{"formula": "TaHfN2", "sg": "P-6m2", "case": "under 2 GPa", "xc": "SevenNet-0 (machine-learned potential)", "cell volume per atom [A^3/atom]": 11.1}
{"formula": "Mg4As2O9", "sg": "P-3", "case": "under 4 GPa", "xc": "PBE", "cell volume per atom [A^3/atom]": 9.9}
{"formula": "TaTiBa2O6", "sg": "P4/mmm", "xc": "PBEsol", "cell volume per atom [A^3/atom]": 13.2}
{"formula": "SnSi5Ge6", "sg": "Pmm2", "xc": "PBEsol", "cell volume per atom [A^3/atom]": 22.5}
{"formula": "NbNa2AsO6", "sg": "R32", "xc": "MACE-MPA-0+D3(BJ) (machine-learned potential)", "formation energy per atom [eV/atom]": -1.73}
{"formula": "WTiLi2O6", "sg": "P4/m", "xc": "PET-MAD-S 1.6 (machine-learned potential)", "cell volume per atom [A^3/atom]": 10.6}
{"formula": "Ti3GeO8", "sg": "P3m1", "case": "ε_biax = +2% in the (11-20) plane", "xc": "optB88-vdW", "cell volume per atom [A^3/atom]": 24.2}
{"formula": "ZrHfO4", "sg": "P2_1/m", "case": "ε_biax = -1.6% in the (001) plane", "xc": "PBEsol", "CBM effective mass [m0]": 0.78}
{"formula": "Pd2EuSb2", "sg": "P4/nmm", "xc": "PBE+U", "maximum atom-resolved spin moment [μB]": 6.730}
{"formula": "Fe2Co2PtNi", "sg": "P4mm", "xc": "SevenNet-0 (machine-learned potential)", "lowest zone-centre optic mode frequency (negative when imaginary) [cm⁻¹]": 78.76}
{"formula": "Fe3CoPt4Ni4", "sg": "Pmm2", "case": "+2% uniaxial strain along [100], other dimensions held", "xc": "PBEsol", "DOS within ~0.4 eV of E_F [states/eV per atom]": 0.918, "spin polarisation in the vicinity of the Fermi level [%]": -52.99, "maximum atom-resolved spin moment [μB]": 3.084}
{"formula": "TiSSe", "case": "two-dimensional structure", "xc": "LDA (VWN)", "DOS within ~0.2 eV of E_F [states/eV per atom]": 0.251}
{"formula": "NbVSe4", "sg": "Cmmm", "case": "ε_biax = +2% in the (001) plane", "xc": "PBE", "magnetic moment per atom [μB/atom]": 0.13}
{"formula": "BiO2", "sg": "P4_2/mnm", "case": "under 8 GPa", "xc": "MACE-MPA-0 (machine-learned potential)", "cell volume per atom [A^3/atom]": 15.0, "measured": "BiO2 (P21/m) at ambient pressure: volume 23.80 Å³/atom (298 K, diffraction)"}
{"formula": "monoclinic CoGe", "case": "+4.5% biaxial strain in (001), no Poisson relaxation", "xc": "PBEsol", "computed energy gap [eV]": 0.00, "measured": "unstrained CoGe (P213): band gap 0 eV (metallic, no gap)"}
{"formula": "AlIn3N4", "sg": "Cm", "case": "ε_biax = -0.75% in the (001) plane", "xc": "PBEsol", "CBM effective mass [m0]": 0.07}
{"formula": "PSe", "sg": "P-3m1", "case": "+1.5% uniaxial strain along [11-20]", "xc": "LDA", "strain energy [meV/atom]": 1.532, "uniaxial tensile stress (negative in compression) [GPa]": 1.732}
{"formula": "S", "sg": "P3_221", "xc": "LDA", "cell volume per atom [A^3/atom]": 21.3, "measured": "S (Fddd): volume 26.15 Å³/atom (293 K, diffraction)"}
{"formula": "zinc-blende BP", "xc": "PBE", "static ε_r": 9.3, "measured": "static permittivity 11"}
{"formula": "InB2N3", "sg": "Cmc21", "case": "+1.5% biaxial strain in the (100) plane, other dimensions held", "xc": "PBE0@PBE", "computed minimum direct band gap [eV]": 2.418}
{"formula": "RbCs4F3Br2", "sg": "P4/mmm", "xc": "PBEsol", "computed minimum direct band gap [eV]": 4.215}
{"formula": "A15 PbV3", "xc": "LDA", "remark": "doubtful: it includes the strain energy of another functional's geometry", "formation energy per atom [eV/atom]": 0.25}
{"formula": "Cd2AgAu", "sg": "Fm-3m", "case": "lattice parameters set to AuAgZn2 values", "xc": "RPBE", "DOS within ~0.2 eV of E_F [states/eV per atom]": 0.224, "mean Fermi velocity ⟨v_F⟩ [10⁵ m/s]": 15.24}
{"formula": "MoNb5C3B3", "sg": "P3m1", "xc": "r2SCAN", "cell volume per atom [A^3/atom]": 11.6}
{"formula": "AlScN2", "sg": "Cm", "case": "ε_biax = -0.5% in the (010) plane", "xc": "PBE", "hole effective mass (harmonic mean over directions) [m0]": 3.069, "strain energy [meV/atom]": 0.536, "average of the two in-plane principal stresses (tension taken as positive) [GPa]": -1.252}
{"formula": "GeSi2O6", "sg": "C2", "case": "[001] axis strained uniaxially by +0.75%", "xc": "rigid-ion Morse (force field)", "strain energy [meV/atom]": 0.183, "uniaxial tensile stress (negative in compression) [GPa]": 0.576}
{"formula": "wurtzite AlSb", "sg": "P63mc", "xc": "PBE", "remark": "doubtful", "static ε_r": 13.1, "measured": "AlSb (F-43m): static permittivity 11.5"}
{"formula": "CdTe5", "sg": "Pmna", "xc": "PBE+D3(BJ)", "cell volume per atom [A^3/atom]": 31.2}
{"formula": "Ru2CaSrO6", "sg": "I-42m", "case": "+3% biaxial strain in (100), no Poisson relaxation", "xc": "PBE", "computed energy gap [eV]": 0.00}
{"formula": "YSc2In2N5", "sg": "R3m", "xc": "r2SCAN", "cell volume per atom [A^3/atom]": 12.6}
{"formula": "Hf2ZnMgO6", "sg": "R3", "xc": "PW91", "remark": "doubtful: it includes the strain energy of another functional's geometry", "formation energy per atom [eV/atom]": -2.99}
{"formula": "NbAlO4", "sg": "P2/c", "xc": "WC", "CBM effective mass [m0]": 1.35}